{"formula": "GST (Ge₂Sb₂Te₅)", "sg": "Cm", "case": "+2% biaxial strain in the (001) plane", "xc": "GGA-PBEsol", "calculated band gap [eV]": 0.00, "measured": "unstrained Ge2Sb2Te5 (phase not stated): optical gap = 0.5 eV (polycrystal, optical absorption)"}
{"formula": "BaSr₂Ru₃O₉", "sg": "P4/mmm", "case": "-3% uniaxial strain along [100]", "xc": "GGA-PBE", "remark": "doubtful", "maximum first-shell Ba–neighbour separation r_max [angstrom]": 2.907}
{"formula": "Rh₂Co₄Ni", "sg": "Imm2", "case": "-2.4% biaxial strain in the (100) plane, other dimensions held", "xc": "PET-OMat-S (machine-learned potential)", "energy relative to the unstrained structure [meV per atom]": 18.97, "average in-plane stress (tensile positive) [GPa]": -11.09}
{"formula": "tungsten triselenide (WSe₃)", "sg": "P4/mbm", "xc": "PET-OMAD-S (machine-learned potential)", "remark": "without LO-TO splitting", "highest Γ-point phonon frequency [1/cm]": 346}
{"formula": "ordered MoS₀.₅Se₀.₂₅Te₁.₂₅", "sg": "Pm", "xc": "rev-vdW-DF2", "E_f [eV per atom]": -0.47}
{"formula": "hexagonal antiperovskite SbBa₃N", "sg": "P6₃/mmc", "xc": "HSE", "calculated Eg (direct) [eV]": 1.520}
{"formula": "FeCoPtNi", "sg": "Pmmm", "xc": "GGA-PBEsol", "total magnetic moment per atom [μB/atom]": 1.38, "measured": "Fe0.25Co0.25Ni0.25Pt0.25 (alloy, Fm-3m): saturation moment per atom = 1.464 μB (magnetization isotherm at 50 K)"}
{"formula": "L12 Cu₃Ag", "case": "-1% biaxial strain in the (001) plane", "xc": "GGA-PBEsol", "remark": "doubtful", "average vF [10⁵ m/s]": 8.519}
{"formula": "AgEuHfWO₆", "sg": "F4̄3m", "xc": "PBEsol+U", "total magnetic moment per atom [μB/atom]": 0.70}
{"formula": "Al₂Ga₄P₃As₃", "sg": "P1", "case": "-3% uniaxial strain along [010]", "xc": "GFN1-xTB (tight binding)", "mean atomic volume [Å³/atom]": 22.2}
{"formula": "Cs3HI2", "sg": "P4/mmm", "xc": "LDA", "electron effective mass m* [m_0]": 0.72}
{"formula": "cubic K2SiF6", "sg": "Fm-3m", "xc": "GGA-PBE", "min. optical phonon freq. at Γ (imag. as negative) [1/cm]": 26.22, "direction-averaged optical dielectric constant": 1.853, "polarization-averaged long-wavelength refractive index": 1.361, "birefringence (ne − no)": 0.000, "measured": "refractive index = 1.339 (hieratite, cubic, at 589 nm)"}
{"formula": "HfTi₃Se₅O₃", "sg": "Pmm2", "xc": "GGA-PBEsol", "length of lattice vector a [angstrom]": 3.264, "unit cell dimension b [angstrom]": 8.800, "unit cell dimension c [angstrom]": 7.804, "theoretical density [g/cc]": 5.668, "mean nearest-neighbor separation [angstrom]": 2.153, "smallest first-neighbour distance of hafnium [angstrom]": 2.027}
{"formula": "Ba₂TiPbO₆", "sg": "P4mm", "xc": "GGA-PBEsol", "theoretical density [g/cc]": 7.237, "mean nearest-neighbor separation [angstrom]": 2.141, "length of lattice vector a [angstrom]": 5.799, "unit cell dimension c [angstrom]": 4.269, "mean Pb-site bond distance (CN = 6) [angstrom]": 2.152}
{"formula": "Ag₂PdO₂", "sg": "Immm", "case": "at 8 GPa", "xc": "PET-OMat-S (machine-learned potential)", "min. optical phonon freq. at Γ (imag. as negative) [1/cm]": 28.47}
{"formula": "bismuth ferrite (BiFeO₃)", "sg": "R3c", "case": "-1% biaxial strain in the (10-10) plane", "xc": "LDA", "unit cell dimension c [angstrom]": 12.93, "theoretical density [g/cc]": 9.620, "mean nearest-neighbor separation [angstrom]": 1.997, "smallest first-neighbour distance of oxygen [angstrom]": 1.899, "maximum first-shell O–neighbour separation r_max [angstrom]": 1.950, "strain along the (101̄0) plane normal [%]": 1.012, "measured": "unstrained BiFeO3 (R3c): density = 8.38 g/cm³ (bulk); unstrained BiFeO3 (rhombohedrally distorted perovskite R3c): a = 5.58, c = 13.9 Å"}
{"formula": "LaYPt₄Si₄", "sg": "Cmmm", "case": "+1% uniaxial strain along [100], other dimensions held", "xc": "r²SCAN", "mean nearest-neighbor separation [angstrom]": 2.590, "smallest first-neighbour distance of platinum [angstrom]": 2.411, "maximum first-shell Pt–neighbour separation r_max [angstrom]": 2.750}
{"formula": "tin disulfide (SnS₂)", "case": "2D sheet, +0.75% biaxial strain in its plane", "xc": "PBE+D3(BJ)", "ionization energy [eV]": 6.80}
{"formula": "Ca₃F₂Br₄", "sg": "I4/mmm", "xc": "PET-MAD-S 1.6 (machine-learned potential)", "shear modulus (VRH average) [GPa]": 7.75, "E_VRH [GPa]": 20.77, "elastic constant C11 [GPa]": 34.71, "elastic constant C12 [GPa]": 14.00, "elastic constant C13 [GPa]": 3.02, "elastic constant C33 [GPa]": 97.52}
{"formula": "PtFeNiAl", "sg": "F4̄3m", "xc": "PET-OMat-S (machine-learned potential)", "E_f [eV per atom]": -0.43}
{"formula": "MgTl₂C₂", "sg": "P3̄m1", "xc": "revPBE+D3(BJ)", "E_f [eV per atom]": 1.21}
{"formula": "SnMoSe4", "sg": "P-3m1", "xc": "PBE+D3(BJ)", "length of lattice vector a [angstrom]": 3.506, "unit cell dimension c [angstrom]": 24.84, "theoretical density [g/cc]": 6.663, "mean nearest-neighbor separation [angstrom]": 2.646, "smallest first-neighbour distance of molybdenum [angstrom]": 2.580, "maximum first-shell Mo–neighbour separation r_max [angstrom]": 2.583}
{"formula": "L12 Fe3Ni", "sg": "Pm-3m", "case": "-1.2% biaxial strain in the (111) plane", "xc": "GGA-PBE", "remark": "doubtful", "average vF [10⁵ m/s]": 2.502}
{"formula": "niobium digermanide (NbGe₂)", "sg": "Pnma", "xc": "MACE-MPA-0 (machine-learned potential)", "remark": "without LO-TO splitting", "highest Γ-point phonon frequency [1/cm]": 279}